Task: estimate the r2SCAN result for Pt₃Pb (space group Pm3̄m) (on the lattice of Pt3Al) (remark: without LO-TO splitting).
Answer: maximum zone-center phonon frequency (no LO-TO splitting) 224 1/cm

Q: What does r2SCAN give for SiO₂ (space group C222₁) (+1.5% uniaxial strain along [001]) (remark: without LO-TO splitting)?
A: The maximum zone-center phonon frequency (no LO-TO splitting) is 1256 1/cm.
Experimentally, unstrained SiO2 (rutile (stishovite), P42/mnm) has a highest zone-centre phonon of 967 cm⁻¹ (Raman scattering).

Task: estimate the r2SCAN result for CaMg₂Zn₃ (space group P4/mmm) (remark: without LO-TO splitting).
Answer: maximum zone-center phonon frequency (no LO-TO splitting) 248 1/cm

Task: estimate the PET-OMat-S (machine-learned potential) result for LiY₂AuO₂Te₂ (space group P4̄m2) (+0.8% uniaxial strain along [100]) (remark: without LO-TO splitting).
Answer: maximum zone-center phonon frequency (no LO-TO splitting) 457 1/cm